When a neutral missing potassium atom (14-fold site) in K5PtAuO2 (#123) (supercell of 36 atoms) is calculated with mBEEF, the net spin magnetic moment per cell is 1 μ_B and the maximum site-projected spin moment is 0.259 μ_B. When Sb substituting for S in LiAgAl2S4 (I-4) (1 in 16) is calculated with r2SCAN meta-GGA, the net spin magnetic moment per cell is 1 μ_B and the maximum site-projected spin moment is 0.290 μ_B. When W substituting for Ti in Mg2TiO4 (P4122) (1 in 4) is calculated with r2SCAN+SOC, the net spin magnetic moment per cell is 1.956 μ_B, the maximum site-projected spin moment is 1.212 μ_B and the maximum on-site orbital magnetic moment (absolute value) is 0.263 μ_B. When a substitutional silver impurity at the magnesium site in MgGeP2 (magnesium germanium phosphide) (#122) (1 of 10 replaced) is calculated with PBEsol+D3(BJ) (remark: doubtful), the net spin magnetic moment per cell is 0.307 μ_B and the maximum site-projected spin moment is 0.040 μ_B. When a substitutional niobium impurity at the zinc site in zinc-blende ZnTe (1 of 16 replaced) is calculated with SCAN+rVV10, the net spin magnetic moment per cell is 2.999 μ_B and the maximum site-projected spin moment is 1.871 μ_B. We ran mTASK on a substitutional hafnium impurity at the copper site (site 1 of 2) in Cu3PS4 (copper thiophosphate) (#31) (1 of 12 replaced) and found that its net spin magnetic moment per cell is 1 μ_B and its maximum site-projected spin moment is 0.304 μ_B. We ran HISS on a neutral missing silver atom in Ag2Cr3TaS8 (#166) (supercell of 28 atoms) and found that its net spin magnetic moment per cell is 17.08 μ_B and its maximum site-projected spin moment is 3.001 μ_B. We ran DFT (PBEsol) on a neutral Ir vacancy in YIrZn4 (F-43m) (24-atom cell) (remark: doubtful) and found that its net spin magnetic moment per cell is 1 μ_B. When a neutral H interstitial in CaCoS2O8 (C2/m) (36-atom cell) is calculated with r2SCAN meta-GGA, the net spin magnetic moment per cell is 8 μ_B and the maximum site-projected spin moment is 2.453 μ_B. When a substitutional antimony impurity at the mercury site in Li2HgBr4 (#111) (1 of 4 replaced) is calculated with mBEEF, the net spin magnetic moment per cell is 0.996 μ_B and the maximum site-projected spin moment is 0.333 μ_B. When Zn substituting for In in wolframite InTaO4 (P2/c) (25% Zn) is calculated with DFT-LDA, the net spin magnetic moment per cell is 0.996 μ_B and the maximum site-projected spin moment is 0.103 μ_B. We ran DFT (PBEsol) on a substitutional oxygen impurity at the fluorine site (5-fold site) in K2ZrF6 (potassium fluorozirconate) (#15) (1 of 24 replaced) and found that its net spin magnetic moment per cell is 1 μ_B and its maximum site-projected spin moment is 0.778 μ_B. When a neutral Ca vacancy in CaMgPO4F (C2/c) (32-atom cell) is calculated with TM, the net spin magnetic moment per cell is 1.999 μ_B and the maximum site-projected spin moment is 0.286 μ_B. We ran RS-DDH on a substitutional iridium impurity at the germanium site in kesterite CZGS (1 of 4 replaced) (remark: doubtful) and found that its net spin magnetic moment per cell is 1 μ_B and its maximum site-projected spin moment is 0.508 μ_B. We ran DFT (PBEsol) on a substitutional selenium impurity at the iodine site in a sheet of ZrS2I2 (1 of 12 replaced) and found that its net spin magnetic moment per cell is 1 μ_B and its maximum site-projected spin moment is 0.421 μ_B. When a substitutional aluminum impurity at the titanium site in Ag2Cu2TiS4 (#121) (1 of 4 replaced) is calculated with r2SCANh (remark: doubtful), the net spin magnetic moment per cell is 1 μ_B. We ran DFT-LDA on a substitutional platinum impurity at the vanadium site in t-lanthanum vanadate (dopant: Pt, 25%) and found that its net spin magnetic moment per cell is 1 μ_B and its maximum site-projected spin moment is 0.264 μ_B. We ran DFT (PBEsol) on a neutral missing titanium atom in a sheet of ZrTi2Sn2Se10 (supercell of 30 atoms) (remark: doubtful) and found that its net spin magnetic moment per cell is 1.958 μ_B. We ran r2SCAN meta-GGA on a neutral molybdenum-on-copper antisite in MoCuAl2 (#123) (supercell of 32 atoms) (remark: doubtful) and found that its net spin magnetic moment per cell is 5.645 μ_B. When hcp nickel (#194) is calculated with OFR2, the net spin magnetic moment per cell is 23.51 μ_B and the maximum site-projected spin moment is 0.660 μ_B. As measured, Ni (Fm-3m) has an ordered moment of 0.62 μB (for Ni, neutron scattering). When a neutral N interstitial in MnPt5P (P4/mmm) (28-atom cell) is calculated with HISS, the net spin magnetic moment per cell is 19.38 μ_B and the maximum site-projected spin moment is 4.517 μ_B. We ran r2SCAN meta-GGA on Ni substituting for Rh in InRhF6 (R-3) (1 in 4) (remark: doubtful) and found that its net spin magnetic moment per cell is 3 μ_B. We ran r2SCAN meta-GGA on a neutral missing germanium atom in AgGeAsO5 (#15) (supercell of 32 atoms) and found that its net spin magnetic moment per cell is 0.000 μ_B and its maximum site-projected spin moment is 0.424 μ_B. When a substitutional phosphorus impurity at the sulfur site in AgBiSF2 (#63) (1 of 6 replaced) is calculated with DFT-LDA, the net spin magnetic moment per cell is 1 μ_B and the maximum site-projected spin moment is 0.499 μ_B. We ran HSE06+D3(BJ) on a neutral missing tungsten atom (next to 3 S and 3 Se) in W2Mo3S6Se4 (#8) (supercell of 30 atoms) (remark: doubtful) and found that its net spin magnetic moment per cell is 0.000 μ_B. When Zr substituting for Mo (site 2 of 2) in α-NiMoO4 (C2/m) (1 in 4) is calculated with r2SCAN meta-GGA, the net spin magnetic moment per cell is 6 μ_B and the maximum site-projected spin moment is 1.648 μ_B. We ran r2SCAN+rVV10 on a neutral missing tellurium atom in MnTe2S6 (#12) (supercell of 27 atoms) and found that its net spin magnetic moment per cell is 7.002 μ_B and its maximum site-projected spin moment is 3.145 μ_B. When Mo substituting for Al (13-fold site) in Fe3Al2Si3 (P-1) (1 in 8) is calculated with r2SCAN meta-GGA (remark: doubtful), the net spin magnetic moment per cell is 1 μ_B and the maximum site-projected spin moment is 0.975 μ_B. When P substituting for S in Cd3SSe2 (Cc) (1 in 6) is calculated with DFT (PBEsol) (remark: doubtful), the net spin magnetic moment per cell is 0.213 μ_B and the maximum site-projected spin moment is 0.052 μ_B. We ran r2SCAN+D3(BJ) on Ge substituting for Ga (site 1 of 4) in Ga4TeSe3 (P63mc) (4.17% Ge) (remark: doubtful) and found that its net spin magnetic moment per cell is 0.251 μ_B and its maximum site-projected spin moment is 0.045 μ_B. We ran r2SCAN+rVV10 on a substitutional silicon impurity at the tungsten site in SrWO4 (strontium tungstate) (#15) (1 of 4 replaced) and found that its net spin magnetic moment per cell is 2 μ_B and its maximum site-projected spin moment is 0.481 μ_B. We ran r2SCAN meta-GGA on a neutral hydrogen interstitial defect in SrMnTeO6 (#149) (supercell of 27 atoms) and found that its net spin magnetic moment per cell is 8 μ_B and its maximum site-projected spin moment is 2.474 μ_B.